- Sr<sub>4</sub>CoAg<sub>3</sub> in R-3m: r²SCAN (remark: not the ground state) bulk modulus B 30 GPa
- Mg<sub>2</sub>Ni<sub>2</sub>Si<sub>3</sub> in C2/m, at 2 GPa: GAM average volume per atom 13.1 Å3/atom
- Rh<sub>4</sub>Ni<sub>3</sub>PtGe<sub>4</sub> in P-43m, at 12 GPa: r²SCAN a 5.512 Å, volumetric mass density 10.64 g/cm³, average nearest-neighbor distance 2.371 Å, shortest Pt–neighbor distance in the first coordination shell 2.434 Å, longest Pt–neighbour distance in the first coordination sphere 2.434 Å, volume change -5.408 %
- Xe in Im-3m, [001], [110] shear strain component = +2.4%: CHGNet 0.3.0+D3(BJ) (machine-learned potential) strain energy per atom 0.153 meV per atom, shear stress σ<sub>s</sub> 0.024 GPa
- MgIn2Se2Te2 in C2, -2.4% biaxial strain in the (001) plane: evGW0@r²SCAN theoretical E<sub>gap</sub> 2.22 eV
- Mo<sub>2</sub>WIr<sub>3</sub>AlGe<sub>2</sub> in Pm: SevenNet-0 (machine-learned potential) average volume per atom 15.5 Å3/atom
- Sr<sub>3</sub>V<sub>2</sub>Se<sub>7</sub> in I4/mmm: r²SCAN D(E) averaged from about 0.4 eV below to about 0.4 eV above E<sub>F</sub> 0.563 states/eV per atom, electron spin polarization in an energy window around E<sub>F</sub> 68.23 %, largest local magnetic moment (spin contribution) 1.533 Bohr magnetons
- C4H6N2Se2Ge in Pmmn: r²SCAN (remark: doubtful: it includes the strain energy of another functional's geometry) E<sub>form</sub> 0.01 eV atom⁻¹
- Ti<sub>2</sub>Mo<sub>3</sub> in C2/m: rev-vdW-DF2 theoretical E<sub>gap</sub> 0.00 eV
- C<sub>5</sub>H<sub>13</sub>Cl<sub>3</sub>N<sub>2</sub>Cd in P2<sub>1</sub>: HSE06+D3 average volume per atom 11.5 Å3/atom
- TiSe<sub>2</sub> in R-3m: vdW-DF2 average volume per atom 25.3 Å3/atom; vs experiment: TiSe2 (P-3m1): volume = 21.60 Å³/atom (diffraction)
- Ir<sub>2</sub>Co<sub>2</sub>PtAl<sub>5</sub> in C2/m: optB88-vdW D(E) averaged from about 0.2 eV below to about 0.2 eV above E<sub>F</sub> 0.311 states/eV per atom